Simulation summary

compound & symmetry & theory & remark & result & observed \\
\hline
Hg4CdSe4Te & Imm2 & DFT (PBEsol) & without LO-TO splitting & top zone-centre optical mode 174 cm⁻¹ & - \\
tetragonal intermetallic Al4RhNi & I422, #97 & PET-OMat-S (machine-learned potential) & - & frequency of the lowest Γ-point optical mode (negative values denote imaginary frequencies) 113.0 cm⁻¹ & - \\
tetragonal scandium titanium indium carbide (ScTi2InC) & P4/mmm, #123 & WC & - & electronic density of states near the Fermi level (within about 0.2 eV) 0.660 states/eV per atom & - \\
wurtzite ZnTe & P63mc, #186 & HSE06 hybrid DFT & - & calculated band gap Eg 2.28 eV & ZnTe (P63mc): band gap = 2.3 eV (nanostructure, micro-photoluminescence of single nanowires at room temperature) \\
tetragonal intermetallic Au2Cu & I4/mmm, #139 & r2SCAN meta-GGA & - & ρλ figure of merit for basal-plane transport 8.340 10⁻¹⁶ Ω m²; c-axis resistivity scaling figure of merit (ρ0λ) 9.466 10⁻¹⁶ Ω m² & - \\
rhombohedral Cu3TaSe3Te & R3m, #160 & TM & - & average electron effective mass 1.06 m_0 & - \\
trigonal Ti3S2Se4 & P3m1, #156 & optB88-vdW & - & calculated band gap Eg 0.00 eV & - \\
rhombohedral KBrF6 & R-3m, #166 & r2SCAN meta-GGA & without LO-TO splitting & top zone-centre optical mode 566 cm⁻¹ & KBrF6 (R-3): highest zone-centre phonon = 566 cm⁻¹ (powder, Raman spectroscopy at room temperature) \\
2H-WSe2 & P63/mmc & mBJ+SOC & - & calculated band gap Eg 1.16 eV & band gap = 1.2 eV (2H, bulk, indirect) \\
orthorhombic magnesium beryllium carbide (MgBeC4) & Cmmm, #65 & r2SCAN meta-GGA & - & average electron effective mass 0.41 m_0 & - \\
orthorhombic intermetallic V5Ni & Cmmm, #65 & DFT (PBEsol) & without LO-TO splitting & top zone-centre optical mode 305 cm⁻¹ & - \\
rhombohedral ordered AlAs0.2Sb0.8 & R3m, #160 & mBJ & - & calculated band gap Eg 1.08 eV & - \\